Calculated properties

c-BP, (110) biaxial strain, ε = -2.4%; PBE0; computed bandgap: 2.18 eV; vs experimental value: unstrained BP (F-43m): band gap 2.0 eV (300 K)
ZrSe2, 2D sheet; PBE0@PBE; computed bandgap: 1.85 eV
NaTaO3 (#127), under 8 GPa; DFT (LDA); computed bandgap: 2.38 eV; vs experimental value: NaTaO3 (orthorhombic, Pnma) at ambient pressure: band gap 4.1 eV (direct)
K2PdC2 (P-3m1), on the lattice of Rb2PdC2; GW (G₀W₀@PBE); computed bandgap: 1.74 eV; vs experimental value: K2PdC2 (P-3m1): optical gap 2.55 eV (at the absorption edge's inflection point, at an unstated temperature, by diffuse reflectance, on a powder)
Al3GaN4 (Pm-3m), +1.5% biaxial strain in the (001) plane; GW (G₀W₀@PBEsol); computed bandgap: 3.11 eV; vs experimental value: Al3GaN4 (alloy, P63mc): band gap 5.2 eV (film, doped, 295 K, photoluminescence)
AlGa2P3 (#119); PBE0@PBE; computed bandgap: 2.88 eV
cubic CaHfO3; DFT-PBE; computed bandgap: 3.75 eV
InF3 (#221); GW (G₀W₀@PBE); computed bandgap: 7.18 eV; vs experimental value: InF3 (R-3c): band gap 8.2 eV